When lithium manganese(III,IV) oxide (LiMn2O4) [Fd-3m] is calculated with r2SCAN, the enthalpy of formation is -2.12 eV/atom. Measurements on it find a formation enthalpy of -1381 kJ/mol (298 K).
When K4BaI5 [P4/nmm] is calculated with r2SCAN, the magnetic moment per atom is 0.10 Bohr magnetons per atom.
We ran r2SCAN+rVV10 on MnAgCl3 [R32] and found that its enthalpy of formation is -1.25 eV/atom.
When SnLiN [R3m] is calculated with vdW-DF-cx, the mass density is 5.10 g cm⁻³ and the energy above the lowest-energy combination of other phases is 32 meV per atom.